Computed values

1. ordered As<sub>2</sub>Se<sub>1.5</sub>S<sub>1.5</sub>, nanosheet: WC (remark: doubtful) conduction band minimum below the vacuum level 3.7 eV
2. VOCl, nanosheet: DFT-LDA work function φ 5.3 eV
3. PdNiSi<sub>2</sub> in Pmc2<sub>1</sub>: r2SCAN meta-GGA average volume per atom 13 Å³/atom
4. ordered NbAs<sub>0.5</sub>P<sub>0.5</sub> in Pmm2: DFT (PBEsol) ΔE<sub>f</sub> -0.9 eV per atom
5. ordered Rb<sub>0.5</sub>K<sub>0.5</sub>Cl in R-3m, (11-20)-oriented surface, 4.5 Å film: PET-OMat-S+D3(BJ) (machine-learned potential) γ<sub>surf</sub> 0.3 J m⁻²
6. stishovite (SiO2) in P42/mnm, neutral O interstitial, 48-atom cell: DFT (PBEsol) calculated max. energy gap near E<sub>F</sub> 5.344 eV, calculated highest occupied to lowest unoccupied eigenvalue gap 5.344 eV; vs experiment: undoped SiO2 (P42/mnm): optical gap = 8.75 eV (single crystal, 290 K, optical absorption threshold)
7. AlCu in P4/mmm, (110) surface, 7.9 Å film: DFT (PBEsol) γ<sub>surf</sub> 1.4 J m⁻²
8. Fe<sub>3</sub>Co<sub>2</sub>Ni in P4/mmm: DFT (PBE) ΔE<sub>f</sub> 0.0 eV per atom